We ran WC on Ag10Te4SeS (C2) (remark: doubtful: it includes the strain energy of another functional's geometry) and found that its heat of formation is 0.10 eV/atom.

When ZrWGe (Pnma) is calculated with r2SCAN+SOC (remark: doubtful: it includes the strain energy of another functional's geometry), the heat of formation is -0.53 eV/atom.

When a two-dimensional crystal of Ge2AlTaO6 (R3, #146) (1 layer) is calculated with r2SCAN+rVV10, the heat of formation is -2.37 eV/atom.

We ran PET-OMat-S (machine-learned potential) on Ti6Fe2Co3Ir (I4mm, #107) and found that its heat of formation is -0.49 eV/atom.

When Y2Sc3 (I4/mmm) is calculated with PET-OMAD-S (machine-learned potential), the heat of formation is 0.06 eV/atom.

We ran GGA-PBEsol on Nb2Si (I4/mcm, #140) and found that its heat of formation is -0.63 eV/atom.

When ScHf4N4 (I4/m, #87) is calculated with BLYP (remark: doubtful: it includes the strain energy of another functional's geometry), the heat of formation is -1.72 eV/atom.

We ran GGA-PBEsol on Cs2Cd2OSe2 (C2/m) and found that its heat of formation is -1.03 eV/atom.

We ran r²SCAN on Sr2AlGeP (P21/m, #11) and found that its heat of formation is -0.87 eV/atom.

When ordered Al0.75In0.25P0.25As0.25Sb0.5 (Amm2, #38) is calculated with DFT-LDA (remark: doubtful: it includes the strain energy of another functional's geometry), the heat of formation is -0.23 eV/atom.

When UPtSn (P-62m) is calculated with MACE-MPA-0 (machine-learned potential), the heat of formation is -0.51 eV/atom.

When Hg2SiTe4 (I-42m, #121) is calculated with r2SCAN+rVV10+SOC (remark: doubtful: it includes the strain energy of another functional's geometry), the heat of formation is -0.13 eV/atom.

We ran SevenNet-l3i5 (machine-learned potential) on BaCa2Ni3Sn3Ge6 (Fmm2, #42) and found that its heat of formation is -0.42 eV/atom.

When TiTaGe (I4/mmm, #139) is calculated with r²SCAN, the heat of formation is -0.52 eV/atom.

We ran MACE-MPA-0 (machine-learned potential) on V4Ru3Co (P4/mmm, #123) and found that its heat of formation is -0.20 eV/atom.

We ran r²SCAN on CuGaGe3 (P3121, #152) and found that its heat of formation is 0.24 eV/atom.

We ran GGA-PBEsol on TaPd3 (P63/mmc) and found that its heat of formation is -0.49 eV/atom. Experimentally, TaPd3 (I4/mmm) has a formation enthalpy of -144.4 kJ/mol (direct synthesis calorimetry at 1473 K).

When brannerite-type ZnV2O6 (C2/m, #12) is calculated with DFT-LDA (remark: doubtful: it includes the strain energy of another functional's geometry), the heat of formation is -2.42 eV/atom.

We ran PBEsol+D3(BJ) on Sr2SiO4 (Fddd, #70) (remark: doubtful: it includes the strain energy of another functional's geometry) and found that its heat of formation is -3.17 eV/atom. In the lab, Sr2SiO4 (phase not stated) shows a formation enthalpy of -2304.5 kJ/mol (298 K).

When HfTi3CN2 (P1, #1) is calculated with HSE (remark: doubtful: it includes the strain energy of another functional's geometry), the heat of formation is -1.36 eV/atom.

When ordered Zn0.4Hg0.6Se0.2Te0.8 (C2, #5) is calculated with vdW-DF-cx (remark: doubtful: it includes the strain energy of another functional's geometry), the heat of formation is -0.21 eV/atom.

When SrYSb (I4/mmm, #139) is calculated with PET-OMAD-S (machine-learned potential), the heat of formation is -0.89 eV/atom.

When TaMo3S4Se4 (Pm, #6) is calculated with BEEF-vdW (remark: doubtful: it includes the strain energy of another functional's geometry), the heat of formation is -0.79 eV/atom.

When La4AsPTe2 (Pmm2, #25) is calculated with r²SCAN, the heat of formation is -1.89 eV/atom.